Formula & Symmetry & Case & Method & Remark & Result & measured \\
\hline
zinc-blende InSb & F-43m & - & DFT-PBE & without LO-TO splitting & highest zone-center phonon frequency 165 cm⁻¹ & highest zone-centre phonon 180 cm⁻¹ (zinc blende, Raman spectroscopy) \\
3R-CaGe2 & R-3m & - & SCAN & doubtful: it includes the strain energy of another functional's geometry & formation energy -0.54 eV per atom & - \\
CsCl-type GaRu & - & - & DFT-PBEsol & - & density 10.62 g/cm³; mean distance to the nearest neighbour 2.589 Å; lattice constant a 2.989 Å; mean distance from the Ga site to its 8 nearest neighbours 2.589 Å & a = 3.01 Å (CsCl type) \\
Sc$_{4}$S$_{3}$N & Pm-3m, No. 221 & - & DFT-PBEsol & - & formation energy -1.82 eV per atom & - \\
delafossite AgInO$_{2}$ & R-3m, No. 166 & (0001) plane strained biaxially by +3.6% & HSE06@PBE & - & calculated smallest direct gap 2.481 eV & unstrained AgInO2 (3-layer polytype, R-3m): smallest direct gap 3.0 eV (powder, diffuse reflectance) \\
HfZr$_{2}$TiN$_{4}$ & I-4m2, No. 119 & - & DFT-r2SCAN & - & lowest optical phonon at the zone centre (negative if imaginary) 131.4 cm⁻¹ & - \\
InAlNSb & R3m, No. 160 & - & DFT-PBEsol & - & density 5.408 g/cm³; mean distance to the nearest neighbour 2.154 Å; lattice constant a 3.878 Å; lattice constant c 19.64 Å; mean distance from the Al site to its first shell of neighbours 1.860 Å & - \\
BaCd$_{2}$Sb$_{2}$ & P-3m1, No. 164 & - & DFT-PBE & doubtful & density of states within about 0.2 eV of the Fermi level 0.029 states/eV per atom & - \\
antifluorite Na$_{2}$Se & - & - & PW91 & - & hole mass (harmonic mean over directions) 0.782 m_e & - \\
LaTe & P6$_{3}$/mmc, No. 194 & - & DFT-r2SCAN & doubtful & mean Fermi velocity 3.923 10⁵ m/s & - \\
wurtzite CuI & P6$_{3}$mc, No. 186 & - & PET-OMAD-S (machine-learned potential) & - & formation energy -0.25 eV per atom & CuI (cubic, F-43m): formation enthalpy -68 kJ/mol, or -0.352 eV/atom (298 K) \\
ZnTe & F-43m, No. 216 & under 2 GPa pressure & DFT-PBEsol & - & bulk modulus 60 GPa & ZnTe (cubic ZnS type, F-43m) at ambient pressure: bulk modulus 51 GPa (mean cation polyhedral modulus, equals crystal's by symmetry) \\
HfZrMo$_{2}$N$_{4}$ & P4/mmm, No. 123 & - & HSEsol & - & calculated band gap 0.00 eV & - \\
CaGe & Cmcm & - & PBEsol+SOC & - & density of states within about 0.2 eV of the Fermi level 0.442 states/eV per atom & - \\
ε-FeSi & - & under 8 GPa pressure & PBE0 & doubtful & calculated smallest direct gap 1.860 eV & FeSi (cubic FeSi (B20), P213) at ambient pressure: smallest direct gap 0.07 eV (single crystal, 7 K, spectroscopic ellipsometry) \\
half-Heusler MgAgSb & - & - & DFT-PBEsol & - & lattice constant a 6.470 Å; density 6.228 g/cm³; mean distance to the nearest neighbour 2.801 Å; mean distance from Ag to its 8 nearest neighbours 2.801 Å & - \\